DFT results

Calculations on trigonal Au-Ag-In compound AuAg2In [P3m1] with DFT (PBEsol) yield a volume of 18.2 Å³/atom. Calculations on cubic Na3LiCl4 (sodium lithium chloride) [Pm-3m] with PBE+D4 yield a volume of 21.4 Å³/atom. With PET-OMAD-S (machine-learned potential), we obtain for cubic Rb4I3Cl [Pm-3m] a volume of 45.7 Å³/atom. Calculations on OsSb2 [Pnnm] with DFT (PBE) yield a volume of 22.1 Å³/atom. Measurements on it find a volume of 20.95 Å³/atom (diffraction).